Calculated properties

Task: estimate the LDA result for a neutral selenium self-interstitial (Se_i) in AlNa3GeSe in Cc (supercell size: 24 atoms).
Answer: calculated widest gap in the density of states around EF 0.278 eV and calculated highest occupied to lowest unoccupied eigenvalue gap 0.278 eV

Task: estimate the PBEsol result for a bismuth atom occupying a tin lattice site (Bi_Sn) in SnSi4C5 in P3m1 (sublattice concentration 1/4).
Answer: a-axis lattice constant 3.179 Å, unit-cell parameter c 13.21 Å, average distance from the dopant site to its 4 nearest neighbors 2.209 Å and change in average atomic volume 1.063 %

Task: estimate the LDA result for ZnMgSe2 in P3m1.
Answer: calculated widest gap in the density of states around EF 1.335 eV and calculated highest occupied to lowest unoccupied eigenvalue gap 1.335 eV

Q: What does optB88-vdW give for GeSiO4 in I41md?
A: The calculated VBM–CBM gap is 2.69 eV.

Task: estimate the r2SCAN+rVV10 result for L12-ordered Pt3Ni (remark: doubtful).
Answer: mixing enthalpy (reference states: Pt and Ni, both in space group Fm-3m) -79.03 meV/atom

Q: What does PBE give for Zn3Ga2AlIn3O12 in Cm?
A: The effective mass of electrons is 0.20 m_0.

Task: estimate the PBE result for a two-dimensional crystal of antimony telluride (Sb2Te3).
Answer: VBM depth below vacuum 5.02 eV

Task: estimate the PBEsol result for Ni substituting for Fe in B2 FeCo in Pm-3m (1 in 16).
Answer: ΔE_sub 0.15 eV

Task: estimate the PBEsol result for GaInSb2 (010) in Cm (5.7 Å thick layer).
Answer: mean nearest-neighbour distance 2.904 Å, height difference between the highest and lowest nuclei in the film 3.557 Å and minimum distance between any two atoms 2.864 Å

Task: estimate the PBE result for SnGeBi2Sb2Te8 in P2 (remark: doubtful: the gap is so narrow that the bands may be crossed or inverted).
Answer: calculated VBM–CBM gap 0.08 eV

Task: estimate the HSE06 result for the (11-20) surface of CdHgTe2 in R3m (7.1 Å film).
Answer: calculated lowest direct bandgap 1.661 eV

Q: What does PW91 give for indium disilicate (In2Si2O7) in C2/m?
A: The atomic volume is 12.4 Å3/atom.
Measurements on In2Si2O7 (C2/m) find a volume of 11.89 Å³/atom (300 K, diffraction).

Task: estimate the PBEsol result for the (110) surface of PdNi3 in Pmmm (6.2 Å film).
Answer: mean nearest-neighbour distance 2.440 Å, height difference between the highest and lowest nuclei in the film 4.321 Å and minimum distance between any two atoms 2.396 Å

Task: estimate the PBEsol+D3 result for theta-alumina (100) (5.8 Å thick layer).
Answer: conduction band minimum below the vacuum level 3.08 eV
Experiment gives Al2O3 (phase not stated) an electron affinity of 1.92 eV.

Task: estimate the HSE06@PBE result for Al2GaN3 (010) in Imm2 (18.7 Å thick layer).
Answer: calculated VBM–CBM gap 3.70 eV
In the lab, Al2GaN3 (alloy, P63mc) shows a band gap of 4.87 eV (film, optical transmittance and reflectance).

Task: estimate the PBE result for a neutral zinc vacancy (V_Zn) (site 2 of 2) in Zn2CdMg3O6 in Pm (supercell size: 24 atoms).
Answer: total magnetic moment per cell 2 Bohr magnetons and maximum spin magnetic moment on a single atom 0.386 Bohr magnetons